Simulation summary

When trigonal thorium gold arsenide ThAu2As2 (P-3m1) is calculated with r2SCAN, the volume is 22.8 Å³/atom.

We ran HSE06 on trigonal Tl3In3TeS2 (P31m) and found that its computed energy band gap is 0.68 eV.

We ran HSE06 on bütschliite K2Ca(CO3)2 and found that its computed minimum direct energy gap is 6.35 eV.

When triclinic Ca2ZrSi3O10 (P-1) is calculated with r2SCAN, the mass density is 3.78 g/cm3 and the cohesive energy is 6.54 eV/atom.

When delafossite LuAgO2 is calculated with r2SCAN, the ⟨ħω_LO⟩ is 58 meV.

When NaLiZnO2 (P3m1) is calculated with r2SCAN, the static k value is 9.0.

When tetragonal Lu2IrPt intermetallic (P4/mmm) is calculated with r2SCAN, the ΔEf is -1.17 eV/atom.

When orthorhombic NaPdIn4 intermetallic (Pmma) is calculated with r2SCAN, the mass density is 6.98 g/cm3, the ΔE vs. competing phases is 20 meV/atom, the cohesive energy is 2.81 eV/atom and the D(EF) is 0.20 per eV per atom.

We ran r2SCAN on tetragonal Li2AuSn2 intermetallic (I41/amd) and found that its mass density is 7.18 g/cm3, its ΔE vs. competing phases is -32 meV/atom, its cohesive energy is 3.09 eV/atom and its D(EF) is 0.27 per eV per atom.

In experiments on TiSi2 (Fddd), the density is 4.04 g/cm³ (C54). We ran r2SCAN on C54 TiSi2 (Fddd) and found that its mass density is 4.12 g/cm3, its ΔE vs. competing phases is 23 meV/atom, its cohesive energy is 5.20 eV/atom and its D(EF) is 0.35 per eV per atom.

We ran Boltzmann equation in PET-MAD, on a structure that the potential relaxed and DFT didn't on rhombohedral scandium molybdenum oxide Sc6MoO12 (R-3) (temperature: 300) and found that its average phonon thermal conductivity at 300 K from Boltzmann transport with an ML potential is 4.28 W m-1 K-1, its lattice thermal conductivity (LTC) along the highest-LTC direction, MLFF-based BTE, 300 K is 6.01 W m-1 K-1, its κL along the lowest-κ direction at 300 K (MLIP, BTE) is 3.42 W m-1 K-1, its lattice thermal conductivity anisotropy ratio κ_max/κ_min at 300 K (BTE, machine-learned potential) is 1.76, its average lattice thermal conductivity without isotope scattering at 300 K from the Boltzmann transport equation with a machine-learned interatomic potential is 4.29 W m-1 K-1 and its MLIP-BTE average phonon linewidth normalized by frequency at 300 K is 3.6 %.

When tetragonal barium lead phosphide Ba8PbP4 (I-4) is calculated with r2SCAN, the site magnetic moment (max.) is 0.34 Bohr magnetons, the μ0M is 0.05 T and the Fermi-level spin polarization magnitude is 100 %.

When monoclinic barium scandium bromide BaScBr5 (C2/c) is calculated with r²SCAN+rVV10, the mass density is 4.41 g/cm3, the ΔE vs. competing phases is 91 meV/atom and the cohesive energy is 4.10 eV/atom.

We ran r²SCAN+rVV10 on tetragonal cadmium indium telluride Cd5In2Te8 (I-4m2) and found that its mass density is 5.76 g/cm3, its ΔE vs. competing phases is 7 meV/atom and its cohesive energy is 2.62 eV/atom.

When hexagonal sodium lithium oxide NaLiO2 (P63/mmc) is calculated with r²SCAN+rVV10, the net magnetization is 0.00 μ_B/atom.

In experiments on BiI3 (R-3), the cohesive energy is 1.62 eV per atom (heats of formation). In experiments on BiI3 (hexagonal, R-3), the density is 5.778 g/cm³ (288 K). We ran r²SCAN+rVV10 on rhombohedral BiI3 (bismuth(III) iodide) (R-3c) and found that its mass density is 5.87 g/cm3, its ΔE vs. competing phases is 60 meV/atom and its cohesive energy is 2.18 eV/atom.

Experimentally, Sr3V2O8 (R-3m) has an optical gap of 3.85 eV (rhombohedral, fundamental absorption boundary, optical absorption). We ran HSE06 on rhombohedral Sr3V2O8 (strontium orthovanadate) (R-3m) and found that its computed minimum direct energy gap is 5.48 eV.

When monoclinic cesium rubidium thorium phosphide Cs3Rb2ThP3 (C2/m) is calculated with r²SCAN+rVV10, the mass density is 4.05 g/cm3, the ΔE vs. competing phases is 5 meV/atom and the cohesive energy is 3.00 eV/atom.

We ran HSE06 on TaSeF3 (Cc) and found that its computed energy band gap is 2.97 eV.

When rhombohedral MgIn2Se4 (magnesium indium selenide) (R-3m) is calculated with HSE06+D3, the volume is 26.1 Å³/atom.

We ran r2SCAN on triclinic NaTaSi2O7·3H2O (P1) and found that its volume is 9.7 Å³/atom.

When tetragonal Sc2OsAg2 intermetallic (I4/mmm) is calculated with PBEsol, the ΔEf is -0.38 eV/atom.

When monoclinic KAsS2 (Cc) is calculated with HSE06, the computed minimum direct energy gap is 3.09 eV.

We ran r2SCAN on CsScSn (P4/nmm) and found that its volume is 39.5 Å³/atom.

We ran a learned potential, quasi-harmonic to first order, on a structure that the potential relaxed and DFT didn't on La3HfSb5 (P63/mcm) and found that its thermal expansion coefficient along the c axis at 300 K from a machine-learned potential is 9.9 ×10⁻⁶ K⁻¹.

When trigonal strontium aluminum silicide SrAl2Si2 (P-3m1) is calculated with linear response in PBEsol, the total EPC strength is 0.21.

In experiments on Na2TiO3 (phase not stated), the formation enthalpy is -1576.1 kJ/mol (298 K). When monoclinic sodium titanium oxide Na2TiO3 (C2/m) is calculated with HSE06, the ΔEf is -2.50 eV/atom.

When rhombohedral YCd2SbO6 (R3) is calculated with HSE06, the computed minimum direct energy gap is 3.54 eV and the mass density is 6.73 g/cm3.

When Na2SnF6 (P42/mnm) is calculated with r²SCAN+rVV10, the net magnetization is 0.00 μ_B/atom.

As measured, TlSb5S8 (Pc) has a volume of 25.42 Å³/atom (diffraction). When parapierrotite (TlSb5S8) is calculated with r²SCAN+rVV10, the volume is 25.7 Å³/atom.

When SbNS2Cl6 (Immm) is calculated with HSE06, the computed minimum direct energy gap is 2.62 eV.

We ran r²SCAN+rVV10 on trigonal nickel zirconium selenide NiZrSe2 (P3m1) and found that its net magnetization is 0.00 μ_B/atom.